When CuInSeS [C2] (P1 configuration, 50% heteroatomic pairs) is calculated with LDA (remark: doubtful: it includes the strain energy of another functional's geometry), the energy relative to the Cc ordering is 63.91 meV atom⁻¹.
We ran r²SCAN-L on In2Te [P63/mmc] (fixed In2Se cell) and found that its density of states N(E) averaged over approximately E_F ± 0.2 eV is 0.425 states/eV per atom.
We ran rev-vdW-DF2 on NiSe2 [P-3m1] and found that its mean atomic volume is 17.9 Å^3/atom. Experimentally, NiSe2 (Pa-3) has a volume of 17.65 Å³/atom (diffraction).
We ran PBEsol on Al2S3 [Pna21] and found that its calculated smallest direct gap is 1.736 eV. Measurements on Al2S3 (P61) find a band gap of 4.1 eV.
When CaHfPb2O6 [F-43m] is calculated with SCAN, the electron effective mass is 0.36 mₑ.
When SrPtSb2O6 [R3] is calculated with PBEsol (remark: doubtful), the orientationally averaged effective hole mass (harmonic average) is 2.221 mₑ.
We ran HSE06 on LuTiTaO6 [P-31c] and found that its calculated smallest direct gap is 5.080 eV.
When Bi2CF2 [P-3m1] is calculated with vdW-DF-cx, the K_0 is 75 GPa.